Simulation summary

Calculations on aluminum vanadate (AlVO<sub>4</sub>) in P2/c with r²SCAN+rVV10 yield a formation energy of -2.86 eV/atom.
Calculations on silver tetraiodomercurate (Ag<sub>2</sub>HgI<sub>4</sub>) in I-42m with r²SCAN+rVV10 yield a volume of 36.5 Å³/atom. In the lab, Ag2HgI4 (I-4) shows a volume of 36.01 Å³/atom (diffraction).
Calculations on Sr2BiTaO6 in P-1 with r²SCAN yield a mean electron effective mass of 0.72 m_e.
Calculations on matlockite-type lead fluoroiodide with r²SCAN+rVV10 yield a volume of 26.3 Å³/atom. Measurements on PbIF (P4/nmm) find a volume of 26.33 Å³/atom (293 K, diffraction).
With r²SCAN+rVV10, we obtain for CrLaSrS<sub>4</sub> in I4mm a calculated band gap of 1.36 eV.
With r²SCAN, of the electrons alone, at long wavelengths, we obtain for sodium magnesium fluoride (NaMgF<sub>3</sub>) in I4/mcm a refractive index of 1.376 and a birefringence of 0.000. In experiments on NaMgF3 (Pnma), the refractive index is 1.364 (at 589 nm, 298 K, mean refractive index in sodium light). In experiments on NaMgF3 (neighborite, Pnma), the size of the birefringence is 0.003 (at 589 nm).
Calculations on PtK<sub>2</sub> in Fm-3m with HSE06 yield a calculated band gap of 2.27 eV.
Calculations on potassium trichlorostannate (KSnCl<sub>3</sub>) in R3c with PBEsol yield a volume of 31.7 Å³/atom.